Calculated properties

r2SCAN predicts that W₃Mo in Ama2 has a cell volume per atom of 16 Å3/atom. r2SCAN predicts that HgY in Pm-3m ((001) biaxial strain, ε = +1%) has a cell volume per atom of 26 Å3/atom. Experimentally, unstrained HgY (Pm-3m) has a volume of 24.92 Å³/atom (diffraction).